Simulation summary

tetragonal Sc₃FeRh₂ [No. 123] / TM / formation energy -0.63 eV/atom
tetragonal MgZrRuCu [No. 99] / PET-OMat-S (machine-learned potential) / bulk modulus 103 GPa
rhombohedral CS₂ (carbon bisulfide) [No. 167] / PET-OMAD-S+D3(BJ) (machine-learned potential) (remark: without LO-TO splitting) / highest zone-center phonon frequency 1562 cm-1; vs measured: CS2 (Cmce): highest zone-centre phonon = 1530 cm⁻¹ (ATR infrared)
monoclinic CuNiGe₃O₈ [No. 8] / HISS / theoretical band gap 4.70 eV
SrCaBiI [R3m] / DFT-HSE06 / volume 38.9 Å³/atom
tetragonal MgZn₃S₄ [No. 115] / DFT-r2SCAN / theoretical band gap 2.95 eV; vs measured: Zn0.75Mg0.25S (alloy, P63mc): band gap = 3.95 eV (film, 300 K, optical transmission)
antiferroelectric NaCN [Pmmn] / DFT-PBEsol / theoretical band gap 4.98 eV
orthorhombic Mg₃RhGa₂ [No. 71], +2% [100] uniaxial strain / DFT-PBEsol / volume 17.8 Å³/atom
monoclinic Mg₂Bi₃As [No. 5] / SCAN+rVV10 / volume 30.0 Å³/atom
tetragonal HfPdCuSn₂ [No. 119] / vdW-DF-cx / lowest optical phonon at the zone centre (negative if imaginary) 58.71 cm⁻¹
monoclinic WMoTeSe₃ [No. 6] / r2SCAN+rVV10 / hole mass (harmonic mean over directions) 1.015 m_e / highest zone-centre vibration of the computed cell 339.2 cm⁻¹ / energy of mixing from WMoSe4 and WMoTe4 in the P-6m2 structure 13.91 meV/atom
Cs4Cu4Te3Se [Cm], -4.5% uniaxial strain along [100] / TM / theoretical band gap 1.55 eV
Ruddlesden-Popper K₃Zn₂F₇, biaxially strained by +1.6% in the (100) plane / r2SCAN+D3(BJ) / mean electronic relative permittivity 2.151 / long-wavelength refractive index (mean over directions) 1.467
orthorhombic Mg₅Cu₃ [No. 65] / DFT-r2SCAN / formation energy -0.01 eV/atom
monoclinic CaAlInO₄ [No. 11] / r2SCAN+D4 / mean electron effective mass 0.37 m_e
rhombohedral NbS₂ (niobium(IV) sulfide) [No. 166] / HSE06+D3(BJ) (remark: without LO-TO splitting) / highest zone-center phonon frequency 433 cm-1; vs measured: NbS2 (3-layer polytype, R3m): highest zone-centre phonon = 450 cm⁻¹ (Raman spectroscopy)
trigonal Li₂PbSe₂ [No. 164] / DFT-HSE06 / volume 22.7 Å³/atom
orthorhombic BaCaBi₂O₄I₂ [No. 38] / DFT-HSE06 / theoretical smallest direct gap 4.184 eV
rhombohedral ScAlPAs [No. 160], biaxially strained by +0.5% in the (112̄0) plane / PET-MAD-S 1.6 (machine-learned potential) / volume 24.6 Å³/atom
rhombohedral In₄AlAsSb₄ [No. 160] / DFT-PBEsol (remark: doubtful) / lattice thermal conductivity along the c axis at 300 K 7.191 W/(m K)
tetragonal Zr₂NbIn [No. 123] / DFT-r2SCAN / volume 21.3 Å³/atom
alpha-krypton(II) fluoride [No. 139], at 2 GPa / HSE06+D3 / lattice constant a 4.017 Å / lattice constant c 6.444 Å / density 3.890 g/cm³ / mean distance to the nearest neighbour 1.875 Å / shortest distance from Kr to its first shell of neighbours 1.875 Å / longest distance from Kr to its first shell of neighbours 1.875 Å; vs measured: KrF2 (I4/mmm) at ambient pressure: a = 4.179, c = 6.489 Å (single crystal, 148 K, single-crystal X-ray diffraction); KrF2 (solid) at ambient pressure: density = 3.2 g/cm³
tetragonal MgCdZn₂S₄ [No. 121] / DFT-r2SCAN / static dielectric constant 8.1
rhombohedral IrAl₄ [No. 166] / optPBE-vdW / density of states within about 0.2 eV of the Fermi level 0.451 states/eV per atom
orthorhombic RbCuS [No. 63] / DFT-r2SCAN / static dielectric constant 5.5
trigonal InAl₃Sb₂P₂ [No. 156], +1.5% [11̄00] uniaxial strain / DFT-HSE06 / mean transverse strain -0.355 %
tetragonal In₂Ga₂AlAs₅ [No. 119], biaxially strained by +0.8% in the (001) plane / DFT-PBEsol (remark: without LO-TO splitting) / highest zone-center phonon frequency 353 cm-1
LuWN3 [R3c] / DFT (LDA) (remark: doubtful) / hole mass (harmonic mean over directions) 0.921 m_e
orthorhombic Cu₃MoN₄ [No. 31] / DFT-PBEsol / bulk modulus 156 GPa
GaB4As4Sb [I-4] / DFT (LDA) (remark: doubtful: it includes the strain energy of another functional's geometry) / formation energy 0.07 eV/atom
tetragonal K₂Ba₂AsP [No. 115] / WC / mean electron effective mass 0.24 m_e
tetragonal LaRuSn [No. 129] / DFT-HSE06 / theoretical band gap 0.00 eV